Within r2SCAN, Al2CS (space group Pmc21) is found to have a mass density of 2.67 g/cm3, a formation energy with respect to competing phases of 15 meV per atom and an atomization energy per atom of 5.14 eV/atom.
Within HSE06, K1 N3 Zr2 (space group P-3m1) is found to have a total magnetic moment per atom of 0.0 μB/atom.
Na1 Sb2 Sn2 (space group R3m) was studied in r2SCAN+rVV10, where its equilibrium crystal shape (ECS) elongation equals 1, its flatness of the equilibrium crystal habit equals 1.33, its proportion of the equilibrium particle surface occupied by the dominant facet type equals 21 %, its mean specific surface energy of the Wulff polyhedron equals 0.52 J/m^2, its formation energy of a 5 nm nanoparticle equals -0.035 eV/atom and its Wulff shape sphericity Ψ equals 0.95.
Within r2SCAN, the (100) facet of As1 Ge1 (space group C2/m) is found to have a γ_surf of 0.0 J/m^2.
The (110) surface of Mg3CdTe4 (space group P-43m) (against: water) was studied in HSE06, as a correction to r2SCAN+rVV10, where its HSE06-calculated ionization energy (IE) equals 6.24 eV and its EA (HSE06) equals 3.34 eV.
Within r2SCAN, the (001) facet of Ba3 O12 Sc2 Te2 (space group P-4m2) is found to have an ionisation energy of 5.5 eV.
B2 Os1 Ru1 (space group P-6m2) was studied in r2SCAN, where its B_0 equals 349 GPa.
Within r2SCAN, Ba8 O24 Sb4 Zr3 (space group Cmmm) is found to have a shear modulus of 82 GPa and a modulus of elasticity in tension of 204 GPa.
Within r2SCAN, Al1 Be1 Ga4 Ir6 (space group C2/m) is found to have a B_0 of 254 GPa.
The (311) facet of Li1 Mg2 Ni1 (space group Fm-3m) (treated as non-magnetic) was studied in r2SCAN, where its γ_surf equals 1.1 J/m^2.
Pd3 Ti1 (space group P63/mmc) was studied in LDA, where its volume equals 14 Å³ per atom. Experiment gives Pd3 Ti1 (Pm-3m) a volume of 13.94 Å³/atom (diffraction).
Within PBE0, Al2PI2Br (space group I-42d) is found to have a calculated E_g (direct) of 4.07 eV, a mass density of 3.62 g/cm3 and a formation energy with respect to competing phases of 60 meV per atom.